{"compound": "ScInO3", "space_group": "R3c", "system": "neutral O vacancy, O-rich", "method": "r2SCAN", "defect formation enthalpy ΔH_f [eV]": 4.95}
{"compound": "Zr2Te", "space_group": "P4/nmm", "system": "(001) face", "method": "PBEsol", "work function Φ [eV]": 4.09}
{"compound": "Ga2Sn2S5", "space_group": "Pna21", "method": "r2SCAN", "bulk modulus B [GPa]": 27}
{"compound": "FeRu2OsGeSi3", "space_group": "P21", "method": "r2SCAN", "remark": "the magnetic order is undecided", "maximum atomic magnetic moment μ_max [μ_B]": 2.05, "magnetic polarization J [T]": 0.22, "magnitude of the spin polarisation P at the Fermi energy [%]": 26, "E(lowest non-FM order) − E(FM) [meV per magnetic atom]": 2}
{"compound": "BaMg(CO3)2", "space_group": "R-3c", "method": "r2SCAN", "E_form [eV per atom]": -2.33, "measured": "formation enthalpy = -2351 kJ/mol (298.15 K, temperature dependence of the solubility product)"}
{"compound": "YCuO3", "space_group": "Pbcm", "method": "r2SCAN+U", "mean surface energy of the equilibrium morphology [J/m2]": 1.12, "degree of flatness of the equilibrium particle shape": 1.35, "elongation ratio of the Wulff shape": 1.03, "sphericity (Wulff construction)": 0.88, "energy of formation for a particle 5 nanometres in size [eV per atom]": -2.199}
{"compound": "NbNF", "space_group": "P4/mmm", "method": "r2SCAN", "magnetization M [μ_B/atom]": 0.00}
{"compound": "LiGdSi2N4", "space_group": "Pca21", "system": "(012) surface", "method": "r2SCAN", "surface energy [J/m2]": 1.78}
{"compound": "AcRhGe3", "space_group": "Pm-3n", "method": "r2SCAN", "magnetization M [μ_B/atom]": 0.00}
{"compound": "ScHf3C4", "space_group": "Pm-3m", "system": "(100) face", "method": "r2SCAN", "remark": "on the ScHfC2 side of (100), N next to Hf, H to C", "E_ads(dissociated NH3, adjacent fragments, r2SCAN) [eV]": -0.81}
{"compound": "BaCuGa", "space_group": "P63/mmc", "system": "(10-12) face", "method": "r2SCAN", "work function Φ [eV]": 2.80}
{"compound": "CsRbC2O4", "space_group": "Pnma", "method": "r2SCAN+rVV10", "bulk modulus B [GPa]": 33}
{"compound": "TiTa2C3", "space_group": "Immm", "method": "r2SCAN", "modulus of rigidity [GPa]": 230, "Young's modulus E [GPa]": 556}
{"compound": "Ba2ZnAs2S6", "space_group": "P21", "method": "r2SCAN", "DOS effective mass of electrons m_de [m0]": 0.58, "valence-band DOS effective mass [m0]": 5.53, "minimum CB to CB+1 separation ΔE_min around the CBM [eV]": 0.39, "electron effective mass in the lightest direction [m0]": 0.39, "electron effective mass in the heaviest direction [m0]": 0.87, "abs(E_c↑ − E_c↓) [eV]": 0.00}
{"compound": "Hf3Bi2N2", "space_group": "R-3m", "method": "r2SCAN", "density ρ [g/cm^3]": 12.42, "ΔE vs. competing phases [meV atom⁻¹]": 81, "crystal binding energy relative to isolated atoms [eV per atom]": 5.84, "DOS at the Fermi level [per eV per atom]": 0.31}
{"compound": "LiBaP", "space_group": "P-6m2", "system": "(10-11) face", "method": "r2SCAN", "surface energy [J/m2]": 0.61}